Compound, Symmetry, System, Method, Remark, Mean atomic volume [Å³ per atom], expt.
In2NAs, R3m, +2% uniaxial strain along [0001], DFT-r2SCAN, -, 22, -
rhombohedral BTO, "R3m, No. 160", +3% biaxial strain parallel to (0001), DFT-PBE, -, 14, unstrained BaTiO3 (R3m): volume 12.84 Å³/atom (diffraction)
SiO2, P6222, -1.2% biaxial strain in the (0001) plane, SevenNet-0 (machine-learned potential), -, 14, unstrained SiO2 (P6222): volume 13.23 Å³/atom (diffraction)
demicheleite-(Cl) (bismuth sulfochloride), -, pressurized to 1.5 GPa, PBE+D3, -, 25, BiSCl (Pnma) at ambient pressure: volume 25.79 Å³/atom (diffraction)
tetragonal Hf2TiO6, "I4/mmm, No. 139", pressurized to 4 GPa, DFT-r2SCAN, -, 10, -
tetragonal Al6P5As, "P-4m2, No. 115", pressurized to 2 GPa, DFT-PBE, -, 21, -
cubic trimolybdenum silicide, "Fm-3m, No. 225", -, DFT-r2SCAN, -, 15, Mo3Si (Pm-3n): volume 14.58 Å³/atom (diffraction)
AgInPCl, P-6m2, -, DFT-PBE, -, 27, -
Sc3In2N5, R-3m, +0.75% biaxial strain in the (0001) plane, DFT-PBE, -, 12, -
orthorhombic TiWO5, "Amm2, No. 38", -, PET-OMat-S (machine-learned potential), -, 13, -
rhombohedral Zn2SSe, "R3m, No. 160", -, Stillinger-Weber (force field), -, 21, -
rhombohedral HgZnSeTe, "R3m, No. 160", -2% biaxial strain parallel to (10-10), DFT (LDA), -, 27, -
spinel MgGa2O4, Fd-3m, -, DFT-PBEsol, -, 10, -
antiperovskite Na3OCl, -, -1% biaxial strain parallel to (001), DFT-r2SCAN, -, 18, unstrained Na3OCl (Pm-3m): volume 18.18 Å³/atom (diffraction)
monoclinic ZrTiV2N4, "P2/m, No. 10", -2.4% biaxial strain parallel to (001), DFT-PBE, doubtful, 10, -
FeSi-type ruthenium monosilicide, -, +3.6% biaxial strain parallel to (001), SevenNet-0 (machine-learned potential), -, 13, -
orthorhombic MgScAlO4, "Aem2, No. 39", pressurized to 6 GPa, PET-OMat-S (machine-learned potential), -, 11, -
Ni3Sn-type Ti3In, -, -, DFT-PBEsol, -, 17, -
orthorhombic CsHgSe, "Cmcm, No. 63", -, TPSS, -, 39, -
trigonal Mg3Si2GeSb6, "P31m, No. 157", -, DFT-r2SCAN, -, 31, -
rhombohedral GaAlSb2, "R3m, No. 160", -2.4% biaxial strain parallel to (0001), DFT-PBEsol, -, 28, -
LaInAs, I41md, -, DFT-r2SCAN, -, 28, -
trigonal PbZnSSe, "P3m1, No. 156", -, DFT-PBEsol, -, 27, -
tetragonal La2PbGeO6, "P4/mmm, No. 123", -, WC, -, 15, -
trigonal Ba3SeTe2, "P3m1, No. 156", "P3m1-ordered, unlike-pair fraction 31%", PET-OMat-S (machine-learned potential), -, 42, -
tetragonal YScAl2O6, "I-42m, No. 121", -, MACE-MPA-0+D3(BJ) (machine-learned potential), -, 10, -
orthorhombic ZnZr2NiIn, "Cmmm, No. 65", pressurized to 10 GPa, DFT-PBE, -, 17, -
orthorhombic NbW6, "Fmmm, No. 69", -, PET-OMat-S (machine-learned potential), -, 16, -
NaCl-type tin antimonide, -, -0.5% [001] uniaxial strain, MACE-MPA-0 (machine-learned potential), -, 29, unstrained SnSb (Fm-3m): volume 28.79 Å³/atom (diffraction)
monoclinic Na2H2OS, "Pm, No. 6", +1.6% [001] uniaxial strain, PET-OMAD-S (machine-learned potential), -, 14, -
cubic MnCoAgGe, "F-43m, No. 216", -, AM05, -, 13, -
orthorhombic RuNiSi2, "Pmn21, No. 31", -, DFT-PBEsol, -, 13, -